Computed values

* Sr2B2S5 (space group P1), neutral S interstitial, 36-atom cell, from the pure elements: vdW-DF2 (remark: doubtful: it includes the strain energy of another functional's geometry) formation enthalpy 0.17 eV
* monoclinic BaSF (space group No. 12): HSE06 lattice parameter along the a axis 6.113 Å, cell parameter along the b axis 6.213 Å, cell parameter along the c axis 7.449 Å, calculated density 4.546 g/cm3, nearest-neighbor distance averaged over all atoms 2.465 Å, angle β between the conventional lattice vectors a and c 103.3 ° [experiment: a = 6.101 Å (single crystal, 293 K, single-crystal X-ray diffraction, on the paper's own axes)]